DFT-r2SCAN gives tetragonal AlMn2Si (I4/mmm) a site magnetic moment (max.) of 2.99 Bohr magnetons, a magnetization of 0.00 T, a spin polarization ratio at the Fermi energy (absolute value) of 0.00 % and a magnetic energy difference ΔE = E_other − EFM (lowest-energy other order) of -52 meV per magnetic atom.
DFT-r2SCAN gives Th2HTe3 (Ibam) (remark: the magnetic order is undecided) a site magnetic moment (max.) of 0.16 Bohr magnetons, a magnetization of 0.07 T and a spin polarization ratio at the Fermi energy (absolute value) of 94 %.
r2SCAN+rVV10 gives trigonal CoCd2Br6 (P-31m) a site magnetic moment (max.) of 2.60 Bohr magnetons, a magnetization of 0.00 T and a magnetic energy difference ΔE = E_other − EFM (lowest-energy other order) of -2 meV per magnetic atom.
r2SCAN0 predicts that monoclinic CrMg24Ca7O32 (C2/m) (remark: the magnetic order is undecided) has a site magnetic moment (max.) of 3.21 Bohr magnetons and a magnetization of 0.07 T.
r2SCAN+rVV10 gives orthorhombic Ce2Te5 (Cmcm) (remark: the magnetic order is undecided) a site magnetic moment (max.) of 1.00 Bohr magnetons, a magnetization of 0.10 T, a spin polarization ratio at the Fermi energy (absolute value) of 48 % and a magnetic energy difference ΔE = E_other − EFM (lowest-energy other order) of 2 meV per magnetic atom. As measured, it has an ordered moment of 0.85 μB (for Ce, at 1.7 K, by neutron diffraction, on a powder, on one Ce site, the other having almost none).
r2SCAN+rVV10 gives K3GdI3Br3 (R3) (remark: the magnetic order is undecided) a site magnetic moment (max.) of 6.97 Bohr magnetons, a magnetization of 0.20 T and a magnetic energy difference ΔE = E_other − EFM (lowest-energy other order) of 0.0 meV per magnetic atom.
DFT-r2SCAN gives trigonal Co3Fe2Ge (P-3m1) a site magnetic moment (max.) of 3.14 Bohr magnetons, a magnetization of 1.84 T, a spin polarization ratio at the Fermi energy (absolute value) of 73 % and a magnetic energy difference ΔE = E_other − EFM (lowest-energy other order) of 99 meV per magnetic atom.
r2SCAN+rVV10 gives monoclinic Cu(NH3)2(C2N3)2 (P2_1/c) (remark: the magnetic order is undecided) a site magnetic moment (max.) of 0.67 Bohr magnetons, a magnetization of 0.06 T and a magnetic energy difference ΔE = E_other − EFM (lowest-energy other order) of 0.0 meV per magnetic atom.
DFT-r2SCAN predicts that Sr8RhPa3F44 (P1) (remark: the magnetic order is undecided) has a site magnetic moment (max.) of 0.90 Bohr magnetons, a magnetization of 0.03 T and a magnetic energy difference ΔE = E_other − EFM (lowest-energy other order) of 0.0 meV per magnetic atom.
DFT-r2SCAN gives tetragonal Pr3Si2 (P4/mbm) (remark: 4f moments left out; the magnetic order is undecided) a site magnetic moment (max.) of 0.13 Bohr magnetons, a magnetization of 0.07 T and a spin polarization ratio at the Fermi energy (absolute value) of 33 %.
B3LYP gives rhombohedral In7Zn8GeP8S8 (R3m) (remark: the magnetic order is undecided) a site magnetic moment (max.) of 0.15 Bohr magnetons and a magnetization of 0.01 T.
DFT-HSE06 gives FeVTe2 (P-3m1) a site magnetic moment (max.) of 3.55 Bohr magnetons, a magnetization of 0.00 T and a magnetic energy difference ΔE = E_other − EFM (lowest-energy other order) of -55 meV per magnetic atom.
DFT-r2SCAN predicts that orthorhombic MnPaSi2 (Cmcm) has a site magnetic moment (max.) of 2.88 Bohr magnetons, a magnetization of 0.00 T, a spin polarization ratio at the Fermi energy (absolute value) of 0.00 % and a magnetic energy difference ΔE = E_other − EFM (lowest-energy other order) of -30 meV per magnetic atom.
r2SCAN+U+rVV10 predicts that orthorhombic chromium oxybromide (Pmmn) (remark: the magnetic order is undecided) has a site magnetic moment (max.) of 2.47 Bohr magnetons, a magnetization of 0.67 T and a magnetic energy difference ΔE = E_other − EFM (lowest-energy other order) of 0.0 meV per magnetic atom.
DFT-r2SCAN predicts that orthorhombic OsLa3O7 (Cmcm) has a site magnetic moment (max.) of 1.31 Bohr magnetons, a magnetization of 0.00 T and a magnetic energy difference ΔE = E_other − EFM (lowest-energy other order) of -61 meV per magnetic atom. In experiments on it, the ordered moment is 1.7 μB (orthorhombic ordered defect-fluorite variant, for Os, neutron powder diffraction).
DFT-HSE06 predicts that triclinic Ti15Cu8GeO40 (P1) (remark: the magnetic order is undecided) has a site magnetic moment (max.) of 0.76 Bohr magnetons, a magnetization of 0.00 T and a magnetic energy difference ΔE = E_other − EFM (lowest-energy other order) of -7 meV per magnetic atom.
HSEsol predicts that tetragonal MoGa16Te7Se32 (I4/m) (remark: the magnetic order is undecided) has a site magnetic moment (max.) of 2.78 Bohr magnetons and a magnetization of 0.03 T.
DFT-r2SCAN predicts that triclinic Ti8Al7CuN16 (P-1) has a site magnetic moment (max.) of 0.20 Bohr magnetons, a magnetization of 0.00 T, a spin polarization ratio at the Fermi energy (absolute value) of 0.00 % and a magnetic energy difference ΔE = E_other − EFM (lowest-energy other order) of -5 meV per magnetic atom.
DFT-r2SCAN gives orthorhombic PtLa3Ge3 (Imm2) (remark: the magnetic order is undecided) a site magnetic moment (max.) of 0.10 Bohr magnetons, a magnetization of 0.04 T and a spin polarization ratio at the Fermi energy (absolute value) of 30 %.
r2SCAN+U gives Cu20TaO12(AsO4)7 (P1) a site magnetic moment (max.) of 0.70 Bohr magnetons, a magnetization of 0.00 T and a magnetic energy difference ΔE = E_other − EFM (lowest-energy other order) of -10 meV per magnetic atom.
r2SCAN+rVV10 predicts that monoclinic Al2Mg2EuN4 (Cm) (remark: the magnetic order is undecided) has a site magnetic moment (max.) of 6.73 Bohr magnetons, a magnetization of 0.75 T, a spin polarization ratio at the Fermi energy (absolute value) of 100 % and a magnetic energy difference ΔE = E_other − EFM (lowest-energy other order) of 4 meV per magnetic atom.
r2SCAN+U predicts that Mn24Si8O32ClF15 (P1) has a site magnetic moment (max.) of 4.23 Bohr magnetons, a magnetization of 0.00 T and a magnetic energy difference ΔE = E_other − EFM (lowest-energy other order) of -23 meV per magnetic atom.
DFT-r2SCAN gives Pd4Au (Immm) (remark: the magnetic order is undecided) a site magnetic moment (max.) of 0.38 Bohr magnetons, a magnetization of 0.19 T, a spin polarization ratio at the Fermi energy (absolute value) of 70 % and a magnetic energy difference ΔE = E_other − EFM (lowest-energy other order) of 3 meV per magnetic atom.
DFT-r2SCAN predicts that orthorhombic AlGa2Co (Cmcm) has a site magnetic moment (max.) of 0.65 Bohr magnetons, a magnetization of 0.00 T, a spin polarization ratio at the Fermi energy (absolute value) of 0.00 % and a magnetic energy difference ΔE = E_other − EFM (lowest-energy other order) of -9 meV per magnetic atom.
r2SCAN+U+rVV10 predicts that CaCuF4 (I4/mcm) has a site magnetic moment (max.) of 0.80 Bohr magnetons, a magnetization of 0.00 T and a magnetic energy difference ΔE = E_other − EFM (lowest-energy other order) of -1 meV per magnetic atom.
DFT-r2SCAN predicts that orthorhombic GaHo (Cmcm) (remark: 4f moments left out) has a site magnetic moment (max.) of 0.08 Bohr magnetons, a magnetization of 0.06 T, a spin polarization ratio at the Fermi energy (absolute value) of 37 % and a magnetic energy difference ΔE = E_other − EFM (lowest-energy other order) of 7 meV per magnetic atom. When GaHo (Cmcm) is measured, the ordered moment is 8.8 μB (orthorhombic Cmcm, for Ho, 3 K, canted 30 deg from c-axis, neutron powder diffraction).
DFT-r2SCAN gives tetragonal MnLi3O3 (P4_2/mnm) a site magnetic moment (max.) of 3.02 Bohr magnetons, a magnetization of 0.00 T and a magnetic energy difference ΔE = E_other − EFM (lowest-energy other order) of -96 meV per magnetic atom.
r2SCAN+rVV10 predicts that cubic PdNbTi2 (Fm-3m) (remark: the magnetic order is undecided) has a site magnetic moment (max.) of 0.10 Bohr magnetons, a magnetization of 0.03 T, a spin polarization ratio at the Fermi energy (absolute value) of 13 % and a magnetic energy difference ΔE = E_other − EFM (lowest-energy other order) of 1 meV per magnetic atom.
r2SCAN+rVV10 predicts that rhombohedral Ti3MnSe8 (R-3m) has a site magnetic moment (max.) of 3.30 Bohr magnetons, a magnetization of 0.14 T, a spin polarization ratio at the Fermi energy (absolute value) of 56 % and a magnetic energy difference ΔE = E_other − EFM (lowest-energy other order) of 10 meV per magnetic atom.
DFT-r2SCAN predicts that cubic Zn2Fe6C (Fm-3m) has a site magnetic moment (max.) of 2.48 Bohr magnetons, a magnetization of 1.69 T, a spin polarization ratio at the Fermi energy (absolute value) of 44 % and a magnetic energy difference ΔE = E_other − EFM (lowest-energy other order) of 36 meV per magnetic atom.
DFT-r2SCAN predicts that rhombohedral SnAl3Co4 (R-3m) has a site magnetic moment (max.) of 0.87 Bohr magnetons, a magnetization of 0.00 T, a spin polarization ratio at the Fermi energy (absolute value) of 0.00 % and a magnetic energy difference ΔE = E_other − EFM (lowest-energy other order) of -9 meV per magnetic atom.
DFT-r2SCAN gives WSi31 (Cm) (remark: the magnetic order is undecided) a site magnetic moment (max.) of 1.02 Bohr magnetons, a magnetization of 0.04 T and a magnetic energy difference ΔE = E_other − EFM (lowest-energy other order) of -3 meV per magnetic atom.